First-principles data

crystal, space group, system, functional, result, experimental value
Al2Ga2GeO8, #8, -, DFT (PBEsol), unit-cell parameter a 11.94 angstrom; b lattice parameter 2.964 angstrom; lattice parameter c 9.287 angstrom, -
Ti6CN5, #10, "nitrogen-site phosphorus (P_{N}) (site 3 of 3), dopant: P, 10%", DFT (PBEsol), unit-cell parameter a 5.252 angstrom; b lattice parameter 3.034 angstrom; lattice parameter c 7.414 angstrom; average distance from the impurity site to the 6 nearest atoms 2.293 angstrom; relative change in volume per atom 4.873 %, -
lead zirconium titanium oxide Pb3ZrTi2O9, #99, "titanium-site iron (Fe_{Ti}) (site 2 of 2), on 1 of 4 sublattice sites", DFT (PBE), unit-cell parameter a 3.945 angstrom; lattice parameter c 13.32 angstrom; mean dopant–nearest-neighbour distance 1.698 angstrom; relative change in volume per atom -3.791 %, -
yttrium indium carbide Y3InC, #221, "carbon-site nitrogen (N_{C}), dopant: N, 25%", DFT (r2SCAN), unit-cell parameter a 4.892 angstrom; average distance from the impurity site to the 6 nearest atoms 2.444 angstrom; relative change in volume per atom -1.615 %, -
BaHfAl4 intermetallic, #216, "hafnium-site zirconium (Zr_{Hf}), on 1 of 4 sublattice sites", DFT (PBE), unit-cell parameter a 7.991 angstrom; average distance from the impurity site to the 16 nearest atoms 3.351 angstrom; relative change in volume per atom 0.186 %, -
indium aluminum phosphide In5AlP6, #115, -, DFT (PBE), unit-cell parameter a 4.159 angstrom; lattice parameter c 17.66 angstrom, -
MoTaS3Se, #156, "molybdenum-site rhenium (Re_{Mo}), on 1 of 4 sublattice sites", PBE+D3(BJ), unit-cell parameter a 3.256 angstrom; lattice parameter c 12.07 angstrom; average distance from the impurity site to the 6 nearest atoms 2.404 angstrom; relative change in volume per atom -1.093 %, -
MoSi3C4, #156, -, DFT (PBE), unit-cell parameter a 3.109 angstrom; lattice parameter c 10.64 angstrom, -
Ba3MgNb2O9, P-3m1, "Ti substituting for Nb, 16.7% Ti", DFT (r2SCAN), unit-cell parameter a 5.773 angstrom; lattice parameter c 7.086 angstrom; average distance from the impurity site to the 6 nearest atoms 2.009 angstrom; relative change in volume per atom -0.444 %, -
Sn4SiGe3, P3m1, -, DFT (r2SCAN), unit-cell parameter a 4.306 angstrom; lattice parameter c 14.12 angstrom, -
Co, #225, "nickel at a substitutional site (Ni_{Co}), dopant: Ni, 12.5%", DFT (PBEsol), unit-cell parameter a 3.462 angstrom; average distance from the impurity site to the 12 nearest atoms 2.448 angstrom; relative change in volume per atom -0.090 %, -
GaAuGeSe4, #82, -, DFT (PBE), unit-cell parameter a 5.775 angstrom; lattice parameter c 10.87 angstrom, -
delta-WN, P-6m2, -, DFT (PBE), unit-cell parameter a 2.862 angstrom; lattice parameter c 2.908 angstrom; D_calc 15.93 g/cc; mean nearest-neighbour distance 2.201 angstrom; shortest nearest-neighbor distance 2.201 angstrom, "a = 2.893, c = 2.826 Å (delta, hexagonal), density 15940 kg/m³ (hexagonal)"
lead tin oxide PbSn3O4, #99, "tin-site gallium (Ga_{Sn}) (site 3 of 3), dopant: Ga, 8.33%", PBE+D3(BJ), unit-cell parameter a 3.844 angstrom; lattice parameter c 9.594 angstrom; average distance from the impurity site to the 4 nearest atoms 2.191 angstrom; relative change in volume per atom -2.609 %, -
2H-MoS2, P63/mmc, "As substituting for S, 6.25% As", PBE+D3(BJ), unit-cell parameter a 3.164 angstrom; lattice parameter c 11.90 angstrom; average distance from the impurity site to the 3 nearest atoms 2.526 angstrom; relative change in volume per atom -0.435 %, -
MgSnAs2, R3m, -, DFT (PBEsol), unit-cell parameter a 4.286 angstrom; lattice parameter c 20.76 angstrom; D_calc 4.417 g/cc; mean nearest-neighbour distance 2.580 angstrom; shortest nearest-neighbor distance 2.533 angstrom, -
epsilon-TaN, #189, -, DFT (PBE), unit-cell parameter a 5.226 angstrom; lattice parameter c 2.922 angstrom; D_calc 14.05 g/cc; mean nearest-neighbour distance 2.093 angstrom; shortest nearest-neighbor distance 2.052 angstrom, "a = 5.191, c = 2.906 Å (ε, hexagonal), density 13800 kg/m³, or 13.8 g/cm³ (ε, hexagonal)"
MgCdHgTe3, P3m1, "P substituting for Te (next to 4 Mg), 1 in 24", DFT (PBEsol), unit-cell parameter a 4.558 angstrom; lattice parameter c 22.35 angstrom; average distance from the impurity site to the 4 nearest atoms 2.468 angstrom; relative change in volume per atom -1.536 %, -
CoFe intermetallic, #65, -, DFT (PBEsol), unit-cell parameter a 2.777 angstrom; b lattice parameter 3.980 angstrom; lattice parameter c 3.938 angstrom; D_calc 8.755 g/cc; mean nearest-neighbour distance 2.410 angstrom; shortest nearest-neighbor distance 2.410 angstrom, "CoFe (phase not stated): density 8.3 g/cm³ (Permendur, nominal 50% Co)"
orthorhombic Bi2Se3, -, -, r²SCAN+D3(BJ), unit-cell parameter a 11.97 angstrom; b lattice parameter 4.118 angstrom; lattice parameter c 11.53 angstrom; D_calc 7.654 g/cc; mean nearest-neighbour distance 2.776 angstrom; average spacing between neighboring layers 5.983 angstrom, "a = 11.83, b = 4.09, c = 11.62 Å (diffraction, on the paper's own axes); Bi2Se3 (R-3m): density 7.27 g/cm³ (solid at its melting point)"
ordered W0.5Mo0.5STe, #6, -, PBE+D3(BJ), unit-cell parameter a 6.245 angstrom; b lattice parameter 3.188 angstrom; lattice parameter c 12.97 angstrom; D_calc 7.823 g/cc; mean nearest-neighbour distance 2.525 angstrom; lattice angle β of the conventional cell 100.1 °, -
InGa3Se4, P3m1, "S substituting for Se (site 3 of 4), 1 in 16", PBE+D3(BJ), unit-cell parameter a 3.826 angstrom; lattice parameter c 16.07 angstrom; average distance from the impurity site to the 3 nearest atoms 2.400 angstrom; relative change in volume per atom -0.696 %, -
ZrHf3O8, P2/m, "F substituting for O (site 3 of 4), 1 in 16", DFT (r2SCAN), unit-cell parameter a 4.884 angstrom; b lattice parameter 3.219 angstrom; lattice parameter c 9.776 angstrom; average distance from the impurity site to the 3 nearest atoms 2.273 angstrom; relative change in volume per atom 1.319 %, -
Fe2CoNi intermetallic, #123, -, DFT (PBEsol), unit-cell parameter a 2.868 angstrom; lattice parameter c 5.348 angstrom; D_calc 8.655 g/cc; mean nearest-neighbour distance 2.428 angstrom; shortest nearest-neighbor distance 2.426 angstrom, -